Computed values

compound & space group & measured & theory & remark & E$_{f}$ [eV atom⁻¹] \\
\hline
triclinic Se$_{5}$S$_{3}$ & P1 & - & LDA & doubtful: it relaxed to a cell whose proportions differ from the given one's by over 8% & 0.05 \\
monoclinic SrZnAl$_{2}$O$_{5}$ & C2 & - & r2SCAN+D4 & - & -2.77 \\
triclinic CaAg$_{2}$SiS$_{3}$Se & P1 & - & rev-vdW-DF2 & doubtful: it includes the strain energy of another functional's geometry & -0.85 \\
tetragonal Cu$_{8}$Co & I4/mmm & - & r²SCAN & - & 0.05 \\
tetragonal ordered W$_{0.5}$Mo$_{0.5}$Ru & I4/mmm & - & LAK & - & 0.10 \\
hexagonal molybdenum ditelluride & - & MoTe2 (P21/m): formation enthalpy -84 kJ/mol (powder, 298.15 K, quoted from O'Hare and Hope) & rVV10 & - & -0.18 \\
hexagonal Sc$_{3}$Au$_{2}$Sn$_{3}$ & P-62m & - & PET-OMat-S (machine-learned potential) & - & -0.68 \\
tetragonal BaPdSnSi$_{2}$ & I4mm & - & r²SCAN & - & -0.50 \\
tetragonal Ti$_{5}$Rh & P4/mmm & - & r²SCAN & - & -0.29 \\
LaZnGa & Ima2 & - & optB88-vdW & doubtful: it includes the strain energy of another functional's geometry & -0.53 \\
monoclinic BaSrH$_{3}$Br & C2/m & - & PBEsol & - & -1.06 \\
orthorhombic WTiO$_{4}$ & Imm2 & - & optB86b-vdW & doubtful: it includes the strain energy of another functional's geometry & -2.40 \\
orthorhombic La$_{3}$In$_{2}$ & Immm & - & BLYP & doubtful: it relaxed to a cell whose proportions differ from the given one's by over 8% & -0.39 \\
MgB2C2 & Pnnm & - & HSE06 & - & -0.20 \\
orthorhombic InLa$_{2}$ & Cmcm & - & optB86b-vdW & doubtful: it includes the strain energy of another functional's geometry & -0.35 \\
triclinic CsSnS$_{3}$ & P-1 & - & PET-OMat-S (machine-learned potential) & - & -0.73 \\
hexagonal TiMoN$_{2}$ & P-6 & - & HSE06 & doubtful: it includes the strain energy of another functional's geometry & -1.06 \\
tetragonal SrCu$_{2}$Te$_{2}$ & I4/mmm & - & optPBE-vdW & - & -0.64 \\
cubic MgLu$_{2}$O$_{4}$ & Fd-3m & - & PBEsol & - & -3.25 \\
monoclinic Zn$_{3}$SbI$_{3}$ & Pm & - & r²SCAN & - & -0.57 \\
monoclinic InAl$_{3}$P$_{2}$As$_{2}$ & Cm & - & PBEsol & - & -0.42 \\
TiSnTe6 & Pm & - & rVV10 & - & -0.20 \\
triclinic Al$_{3}$In$_{2}$P$_{4}$Sb & P1 & - & PBEsol & - & -0.34 \\
Ag2GeS2Te & Imm2 & - & LDA & doubtful: it includes the strain energy of another functional's geometry & -0.17 \\
tetragonal CaZnPN & P4/nmm & - & MACE-MPA-0 (machine-learned potential) & - & -0.65 \\
CaPdAlGe & R3m & - & r2SCAN+D3(BJ)-ATM & - & -0.65 \\
orthorhombic Ba$_{2}$Ag$_{3}$Ga & Pmm2 & - & HSE06 & - & -0.29 \\
tetragonal CuGa$_{3}$As$_{2}$Se$_{2}$ & P-4m2 & - & PBEsol & - & -0.37 \\
tetragonal ZrGeTe & P4/nmm & - & MS-PBEl & - & -0.86 \\
tetragonal LiRu$_{2}$B$_{2}$ & P4/mbm & - & PBEsol & - & -0.35 \\
MgPb3Sn2Te6 & P3m1 & - & PET-OMAD-S (machine-learned potential) & - & -0.41 \\
InLaYAl & F-43m & - & HSE06 & - & -0.52 \\